La2Se3 (Pnma) by r²SCAN+rVV10 → V/N 28 A^3/atom
TaIrSn (F-43m) by r2SCAN → V/N 20 A^3/atom
Ga2Al8As5P5 (P-4m2) by HSE06 → V/N 22 A^3/atom
NaLaTe2 (R-3m) by r²SCAN+rVV10 → V/N 34 A^3/atom
AlBO3 (C2/c) by r²SCAN+rVV10 → V/N 7 A^3/atom [experiment: AlBO3 (R-3c): volume = 7.91 Å³/atom (diffraction)]
BaHf3V8O24 (P-1) by HSE06 → V/N 15 A^3/atom
CoIr (Pmma) by r2SCAN → V/N 13 A^3/atom
4H-InAs (P63mc) by r²SCAN+rVV10 → V/N 28 A^3/atom [experiment: InAs (F-43m): volume = 27.79 Å³/atom (diffraction)]
Ti3Sn4OsO16 (Pmmm) by r²SCAN+rVV10 → V/N 11 A^3/atom
VO(AsO4) (P4/n) by r²SCAN+rVV10 → V/N 11 A^3/atom [experiment: VO(AsO4) (P21/c): volume = 11.92 Å³/atom (298 K, diffraction)]
CoNi5Ge3 (P63/mcm) by r2SCAN → V/N 12 A^3/atom
BaSn2O5 (Cmcm) by HSE06 → V/N 15 A^3/atom
Ge3SiO8 (Cmmm) by r2SCAN → V/N 9 A^3/atom
Ga2AlP3 (Cmc21) by r2SCAN → V/N 20 A^3/atom
Ti4Ta3Hg2B12 (P-3m1) by LDA → V/N 10 A^3/atom
Fe2Pd5Pt2 (C2/m) by r2SCAN → V/N 15 A^3/atom
half-Heusler TiPtGe (F-43m) by r2SCAN → V/N 18 A^3/atom
Ac2AgS (Cmcm) by r²SCAN+rVV10 → V/N 30 A^3/atom
CoRhAl2 (Fm-3m) by r²SCAN+rVV10 → V/N 12 A^3/atom
Ni5Pt3 (P4/mmm) by r2SCAN → V/N 13 A^3/atom
BiHf7Si7BO32 (Pmm2) by r²SCAN+rVV10 → V/N 11 A^3/atom
La8Ni3CoO16 (C2/m) by r2SCAN → V/N 14 A^3/atom
BaV8O21 (P-1) by r2SCAN → V/N 13 A^3/atom
W7Mo4Tc2Pb (P4/nmm) by r²SCAN+rVV10 → V/N 16 A^3/atom
Y5Ir13 (P-6m2) by r2SCAN → V/N 18 A^3/atom
Zr12O23 (P1) by r2SCAN → V/N 12 A^3/atom
CsRb3MgI6 (R-3c) by r²SCAN+rVV10 → V/N 44 A^3/atom
MgW2O6 (P42/mnm) by r²SCAN+rVV10 → V/N 11 A^3/atom
LuNi (Pm-3m) by r2SCAN → V/N 18 A^3/atom
YOF (P21/c) by r2SCAN → V/N 14 A^3/atom [experiment: YOF (R-3m): volume = 13.10 Å³/atom (diffraction)]
FeGa (P4/mmm) by r2SCAN → V/N 13 A^3/atom [experiment: FeGa (R-3m): volume = 13.33 Å³/atom (diffraction)]
cubic SrVO3 (Pm-3m) by HSE06 → V/N 11 A^3/atom [experiment: volume = 11.33 Å³/atom (diffraction)]